* tetragonal thulium orthophosphate (space group I4_1/amd, #141): HSE06+D3 bulk elastic modulus 169 GPa; vs experiment: bulk modulus 135 GPa (zircon, high-pressure powder XRD)
* monoclinic tungsten dioxide: optB86b-vdW ΔHf -2.09 eV atom⁻¹; vs experiment: formation enthalpy -589.5 kJ/mol (298.15 K)
* orthorhombic Th2Cu3K3S7 (space group Cmcm, #63): PBEsol a-axis length 4.002 Å, cell length b 14.054 Å, lattice parameter c 24.367 Å
* NaCl-type sodium bromide: OFR2 longitudinal acoustic velocity (vL) 3.60 km s⁻¹, transverse sound velocity 2.06 km s⁻¹, Debye temperature 230 K; vs experiment: longitudinal speed of sound 3.28 km/s (at 298 K), transverse speed of sound 1.912 km/s (rock salt, 300 K, Hill average of single-crystal elastic constants, ultrasonic pulse), Debye temperature 224 K (calorimetric, from low-temperature T^3 dependence)